DFT results

Calculations on Ti3S3Se2Te (P3m1) with r²SCAN+D3(BJ) yield a near-Fermi-level density of states (DOS, window half-width ≈ 0.2 eV) of 0.283 states/eV per atom.

Calculations on NbMoRuCo (F-43m) (+2.4% uniaxial strain along [111]) with DFT-PBEsol yield a cell length a of 6.087 Å, a density ρ of 10.28 g cm⁻³, a mean nearest-neighbour distance of 2.571 Å, a minimum first-shell distance around Mo of 2.560 Å, a distance from Mo to its farthest first-shell neighbor of 2.873 Å and a mean lateral strain ε_lat of -1.016 %.

With DFT-HSE06, we obtain for rubidium tribromoplumbate (R-3c) (remark: doubtful: the result may have an error that comes from the set-up or the analysis) a CBM effective mass of 0.33 m₀.

With LAK, we obtain for Nb3Au2 (I4/mmm) (+1.5% axial strain in the [001] direction) a near-Fermi-level density of states (DOS, window half-width ≈ 0.2 eV) of 0.663 states/eV per atom.

With PET-OMat-S (machine-learned potential), we obtain for Nb5VRhNi (Pmm2) an average volume per atom of 16.4 Å³ per atom.

With DFT-PBEsol, we obtain for α-tungsten monoboride ((110)-plane biaxial strain: -0.5%) a near-Fermi-level density of states (DOS, window half-width ≈ 0.2 eV) of 0.293 states/eV per atom, a strain energy per atom of 1.288 meV per atom and a half-trace of the in-plane stress tensor (compression negative) of -3.951 GPa.

With DFT-HSE06, we obtain for LiTlTiF6 (P312) (+3% biaxial strain in the (0001) plane, other dimensions held) a calculated Eg of 5.35 eV.

Calculations on ordered In0.125Al0.875As0.875P0.125 (Cm) with GW (G₀W₀@r²SCAN) yield a calculated smallest direct gap of 2.107 eV.

Calculations on BaHfN2O8 (P-3m1) with SCAN (remark: doubtful) yield a hole effective mass mh* harmonically averaged over directions of 2.656 m₀.

With DFT-r2SCAN, we obtain for ScSnN2 (P4/mmm) an average volume per atom of 12.7 Å³ per atom.

Calculations on Mg2La2Sb2N (I4/mmm) with DFT-HSE06 yield a calculated Eg of 0.00 eV.

Calculations on TiCrB4 (P6/mmm) (in the MnCrB4 lattice) with r²SCAN+SOC yield a near-Fermi-level density of states (DOS, window half-width ≈ 0.4 eV) of 0.407 states/eV per atom.

Calculations on SiH4 (I-43m) with optPBE-vdW (remark: doubtful) yield a hole effective mass mh* harmonically averaged over directions of 1.469 m₀.

With HISS, we obtain for BaEuIrZn6 (P3m1) (on the lattice of BaCaIrZn6) a net spin moment of 0.81 μB per atom.

Calculations on orthorhombic tricopper germanide (+1.6% axial strain in the [010] direction) with DFT-PBEsol yield an average volume per atom of 12.3 Å³ per atom.

Calculations on ordered GaSe0.5S0.5 (P2_1/m) with DFT (LDA) yield a CBM effective mass of 0.14 m₀.

With r²SCAN+rVV10, we obtain for GeSi3C3Sn (P3m1) (-3% strain along the [0001] axis, no transverse cell relaxation) a near-Fermi-level density of states (DOS, window half-width ≈ 0.4 eV) of 0.101 states/eV per atom.

Calculations on C28H24N2O4S4 (P-1) (under 2 GPa) with revPBE0 yield a calculated smallest direct gap of 2.476 eV.

With rev-vdW-DF2, we obtain for C2H6Br2SSe (P2_1/c) (under 1 GPa) a calculated smallest direct gap of 2.205 eV.

With DFT-r2SCAN, we obtain for MnNiSn (F-43m) a Debye temperature from elastic constants of 317.1 K.

Calculations on InGeP (P3m1) with DFT-HSE06 yield a calculated smallest direct gap of 0.715 eV and a median optical transition energy E_med of 4.170 eV.

Calculations on In3AlN3As (P3m1) (in the In3AlN3P lattice) with DFT-HSE06 yield a near-Fermi-level density of states (DOS, window half-width ≈ 0.2 eV) of 0.093 states/eV per atom.

Calculations on ordered Hf0.25Ti0.75O2 (Cm) ((100)-plane biaxial strain: +1%) with DFT-r2SCAN yield a distance from Hf to its farthest first-shell neighbor of 2.118 Å and a lattice strain perpendicular to the (100) planes of -1.314 %.

Calculations on Sn3Ge2Si7 (P3m1) ((11-20)-plane biaxial strain: -1%) with DFT-r2SCAN yield a cell length a of 4.052 Å, a unit cell dimension c of 19.80 Å, a density ρ of 4.086 g cm⁻³, a mean nearest-neighbour distance of 2.416 Å, a minimum first-shell distance around Si of 2.326 Å and a distance from Si to its farthest first-shell neighbor of 2.584 Å.

With DFT-r2SCAN, we obtain for MoCu2B4 (Immm) (+2.25% axial strain in the [010] direction) a cell length a of 3.038 Å, a cell length b of 3.273 Å, a unit cell dimension c of 12.66 Å, a density ρ of 7.028 g cm⁻³, a mean nearest-neighbour distance of 1.947 Å and a minimum first-shell distance around Cu of 2.145 Å.

With DFT (LDA), we obtain for CH3F2NOS (P-1) (under 0.5 GPa) (remark: doubtful) a hole effective mass mh* harmonically averaged over directions of 5.546 m₀.

With DFT-PBEsol, we obtain for CaCuP (Amm2) (remark: doubtful: it relaxed to a cell whose proportions differ from the given one's by over 8%) a near-Fermi-level density of states (DOS, window half-width ≈ 0.4 eV) of 0.263 states/eV per atom.

Calculations on Zr2V3Cr (R-3m) with PET-OMat-S (machine-learned potential) yield a B0 of 130 GPa.

With HLE17, we obtain for C10H8I2N2Pt (C2/c) (under 1 GPa) a calculated smallest direct gap of 1.813 eV.

Calculations on HoCo3B2 (P6/mmm) with DFT-r2SCAN yield a net spin moment of 0.83 μB per atom. Experiment gives it a saturation moment per atom of 1.627 μB (magnetization at 4.2 K up to 7 T).

With SCAN, we obtain for Ge4SSeTe2 (R3m) (R3m order with 30% unlike pairs) (remark: doubtful: it includes the strain energy of another functional's geometry) a relative energy taking the R3m atomic ordering with 20% unlike-species pairs as zero of -0.633 meV per atom.

With DFT-HSE06, we obtain for La3YLu2O9 (P3m1) (+1.5% uniaxial strain along [0001]) a calculated Eg of 5.34 eV.